[r2SCAN] Cu4SnSr (F-43m, #216): theoretical minimum direct band gap = 0.891 eV
[PBEsol0] C16H11BrO (P1, #1): theoretical minimum direct band gap = 3.828 eV
[PBE0] CH4N2Se (Pmc21, #26): theoretical minimum direct band gap = 4.767 eV
[WC] Na4K2I5Cl (C2/m), +2.4% shear strain between [010] and [001] (remark: doubtful: the differences between the cells may be largely numerical noise or rounding): theoretical minimum direct band gap = 3.559 eV
[SCAN] CsIrS2 (P63/mmc, #194): theoretical minimum direct band gap = 1.690 eV
[HSE06+D3(BJ)] CdI2-type SiS2 (P-3m1): theoretical minimum direct band gap = 2.858 eV
[HSE06] pre-perovskite PbTiO3 (I4/m), at 20 GPa: theoretical minimum direct band gap = 2.526 eV
[HSE06@PBE] MgTe (F-43m): theoretical minimum direct band gap = 3.241 eV; vs measured: band gap 3.6 eV